1. rhombohedral Ti3Cu2AgS8 in R-3m: r2SCAN+SOC electronic DOS in a window of about ±0.4 eV centered on the Fermi energy 0.370 states/eV per atom
2. hexagonal ordered Ba0.5Sr0.5O in P-6m2: HSE06@PBE calculated direct gap Eg,dir 4.478 eV
3. tetragonal HfIr5Sn4 in P4/mmm: PBEsol (remark: doubtful) electronic DOS in a window of about ±0.2 eV centered on the Fermi energy 0.629 states/eV per atom
4. monoclinic ordered Al0.75Ga0.25O in C2, (001) biaxial strain, ε = -2%: r²SCAN average volume per atom 12 Å3/atom
5. monoclinic Zr4RuSi4 in C2/m, shear strain of +1.2% between the [010] and [001] directions: r²SCAN mean nearest-neighbour (NN) spacing 2.551 angstrom, shortest Ru–neighbor distance in the first coordination shell 2.379 angstrom, maximum first-shell Ru–neighbour separation r_max 2.398 angstrom
6. rhombohedral Rb5CuBiP in R3m: PBEsol calculated bandgap 0.4 eV
7. TmInTe2 in R-3m: MACE-MPA-0 (machine-learned potential) average volume per atom 34 Å3/atom
8. rhombohedral Sb3AsSe3 in R-3m, keeping the Sb3AsTe3 lattice: r2SCAN+D3(BJ) mean nearest-neighbour (NN) spacing 2.844 angstrom, mean radius of the first coordination shell around the selenium site 2.932 angstrom
9. KTlCl2 in R-3m: SevenNet-0 (machine-learned potential) formation energy per atom -1.6 eV per atom
10. monoclinic Sr2RuCuZn6 in C2/m: PET-OMat-S (machine-learned potential) average volume per atom 21 Å3/atom
11. Sb3AsS3 in R-3m: OFR2 electronic DOS in a window of about ±0.4 eV centered on the Fermi energy 0.098 states/eV per atom
12. tetragonal Y2Cu4As5 in I4/mmm, uniaxial ε_[110] = +1.6%, ε⊥ = 0: PBEsol electronic DOS in a window of about ±0.4 eV centered on the Fermi energy 0.306 states/eV per atom, strain energy per atom 2.310 meV/atom, uniaxial stress σ (positive in tension) 2.517 GPa
13. AuInGeSe4 in I-4: PET-OMat-S (machine-learned potential) GH 18.85 GPa, Young's modulus (Voigt–Reuss–Hill average) 46.41 GPa, single-crystal elastic constant C11 45.99 GPa, single-crystal elastic constant C12 24.68 GPa, single-crystal elastic constant C13 18.21 GPa, single-crystal elastic constant C33 45.17 GPa
14. tetragonal AuInS2 in P4_2/m: r²SCAN effective mass of electrons 0.95 m_0
15. diamond-cubic germanium in Fd-3m: PET-OMat-S (machine-learned potential) compression modulus 56 GPa; vs observed: bulk modulus = 77 GPa (diamond cubic)
16. orthorhombic ordered SnSe0.5Te0.5 in Pmn2_1, ε_[100] = +2.4%, uniaxial: rev-vdW-DF2 hole conductivity effective mass (directional harmonic mean) 0.212 m_0, strain energy per atom 2.063 meV/atom, uniaxial stress σ (positive in tension) 0.915 GPa
17. orthorhombic ordered EuMg0.25Zn0.75Ge in Imm2: PBEsol (remark: without LO-TO splitting) highest phonon wavenumber at q = 0 (without LO–TO splitting) 330 cm-1
18. tetragonal GaBP2 in P-4m2, keeping the GaBAs2 lattice: evGW0@r2SCAN calculated direct gap Eg,dir 1.902 eV
19. LaPdIn2Si in I4mm, +5.4% shear strain between [001] and [100]: HSE06 calculated bandgap 0.0 eV
20. monoclinic VCdBr4 in C2/m, up-up-down magnetic order: PBEsol+U maximum local spin moment 2.600 μB, E − E(FM start) 3.045 meV per V atom
21. monoclinic ordered Sn0.2Ge0.8Te in Cm, ε_[100] = +2%, uniaxial: CHGNet 0.3.0 (machine-learned potential) (remark: doubtful) strain energy per atom 0.320 meV/atom, uniaxial stress σ (positive in tension) 0.052 GPa
22. tetragonal BaNb5O8 in P4/m, (001) plane strained biaxially by +1.5%, remaining dimensions unchanged: r²SCAN mean nearest-neighbour (NN) spacing 2.143 angstrom, shortest O–neighbor distance in the first coordination shell 2.062 angstrom, maximum first-shell O–neighbour separation r_max 2.201 angstrom
23. monoclinic LiLa2RuO6 in C2/m, (001) plane strained biaxially by -3.6%, remaining dimensions unchanged: HLE16 maximum local spin moment 2.015 μB; vs observed: unstrained LiLa2RuO6 (P21/c): ordered moment = 2.2 μB (for Ru, give or take 0.2, by neutron diffraction)
24. trigonal Pt2Pb3 in P-3m1, keeping the Pt2In3 lattice: r²SCAN mean nearest-neighbour (NN) spacing 2.711 angstrom, mean radius of the first coordination shell around the lead site 2.978 angstrom
25. orthorhombic Ag2CuF4 in Cmce, (001) plane strained biaxially by +1%, remaining dimensions unchanged: PBEsol+U+D3(BJ) net magnetization 0.1 μ_B/atom
26. tetragonal Ta7Mo in P4/mmm, (001) biaxial strain, ε = -1%: EAM (force field) average volume per atom 18 Å3/atom
27. monoclinic lead manganese tungstate (Pb2MnWO6) in P2_1/c: HSE06 (remark: not the ground state) formation energy per atom -1.7 eV per atom
28. trigonal GePb2 in P-3m1: LAK (remark: doubtful: it includes the strain energy of another functional's geometry) formation energy per atom 0.3 eV per atom
29. Ni2CuAuTe8 in C2/m: r2SCAN+rVV10 electronic DOS in a window of about ±0.4 eV centered on the Fermi energy 0.530 states/eV per atom
30. monoclinic ordered ZrVS3.5Se0.5 in Cm, keeping the Zr2Sn2S7Se lattice: EV93 maximum local spin moment 1.358 μB
31. monoclinic CaTe2O5 in C2/c: r²SCAN (remark: doubtful: it includes the strain energy of another functional's geometry) formation energy per atom -1.8 eV per atom
32. trippkeite (copper(II) metaarsenite): r2SCAN+D3(BJ) average volume per atom 14 Å3/atom; vs observed: volume = 14.65 Å³/atom (diffraction)